Simulation summary

PBE0 run on AgAlTe₂ (silver aluminum telluride) [I4̄2d, tetragonal] finished: computed band-gap energy = 2.72 eV [measured: band gap = 2.27 eV (chalcopyrite, direct)]
r2SCAN+rVV10 run on Br₂CuSbSr₂ [R3m, rhombohedral] finished: computed band-gap energy = 1.05 eV
HSE run on GeOS [Cmc2₁, orthorhombic] finished: computed band-gap energy = 4.07 eV
DD-r2SCANH with spin-orbit coupling run on FO₃TeTl₃ [R3, rhombohedral] finished: computed band-gap energy = 3.66 eV
HSE run on MgIn₂Se₄ (magnesium indium selenide) [P4̄2m, tetragonal] finished: computed band-gap energy = 2.03 eV
HSE run on RbNa2H2F [I-4m2] finished: computed band-gap energy = 4.65 eV
r²SCAN run on As₇Cs₃ [P1, triclinic] finished: computed band-gap energy = 1.84 eV
HSE run on ClGa₄P₃S [Pnma, orthorhombic] finished: computed band-gap energy = 2.56 eV
HSE run on H₂LiPSe₂ [C2/m, monoclinic] finished: computed band-gap energy = 2.51 eV
r2SCAN+rVV10 run on KSe₂Zr [P6₃/mmc, hexagonal] finished: computed band-gap energy = 0.00 eV
HSE run on AgCl₆LaPb [P3, trigonal] finished: computed band-gap energy = 4.97 eV
HSE run on KNaTe [Pnma, orthorhombic] finished: computed band-gap energy = 2.89 eV
HSE run on TlF (thallium fluoride) [Cmcm, orthorhombic] finished: computed band-gap energy = 2.88 eV
r²SCAN run on γ-lithium iodate finished: computed band-gap energy = 4.27 eV [measured: LiIO3 (P63): band gap = 4.37 eV (298 K)]
r2SCAN+rVV10 run on LaCl₃ (lanthanum chloride) [Pm3̄m, cubic] finished: computed band-gap energy = 3.01 eV [measured: LaCl3 (P63/m): band gap = 7.0 eV]
r²SCAN run on Sr₃(BO₃)₂ (strontium orthoborate) [R3̄c, rhombohedral] finished: computed band-gap energy = 5.19 eV
GGA-PBEsol run on RaNH [I4mm] finished: computed band-gap energy = 0.69 eV
HSE06+D3 run on ThNBr (thorium nitride bromide) [P4/nmm, tetragonal] finished: computed band-gap energy = 3.52 eV
G0W0 with spin-orbit coupling run on Hg₄O₄Si [I4₁/a, tetragonal] finished: computed band-gap energy = 2.66 eV
r²SCAN run on HfP2 [Pnma] finished: computed band-gap energy = 0.00 eV
HSE run on NaI·2H₂O [P1̄, triclinic] finished: computed band-gap energy = 4.94 eV
HSE run on Al₂LiTe₄Tl [I422, tetragonal] finished: computed band-gap energy = 2.35 eV
HSE run on Br₃CuK₂ [Pnma, orthorhombic] finished: computed band-gap energy = 3.73 eV
HSE run on CdZrO₃ (cadmium zirconate) [R3c, rhombohedral] finished: computed band-gap energy = 4.22 eV
HSE run on Ba₂BiInO₆ [Fm3̄m, cubic] finished: computed band-gap energy = 0.69 eV
HSE run on Cl₇Y₃ [P3m1, trigonal] finished: computed band-gap energy = 1.41 eV
HSE run on As₃Cl₂KO₄ [P1, triclinic] finished: computed band-gap energy = 3.85 eV
HSE run on BrCl (bromine monochloride) [P4₁22, tetragonal] finished: computed band-gap energy = 2.69 eV
r²SCAN run on Sc4TaN5 [I4/m] finished: computed band-gap energy = 0.00 eV
HSE run on As₂ClCu [R3m, rhombohedral] finished: computed band-gap energy = 1.24 eV
r²SCAN run on PdSeTe [P2₁3, cubic] finished: computed band-gap energy = 0.00 eV
r²SCAN run on ordered LiCd₀.₅Zn₀.₅P [P4̄m2, tetragonal] finished: computed band-gap energy = 1.52 eV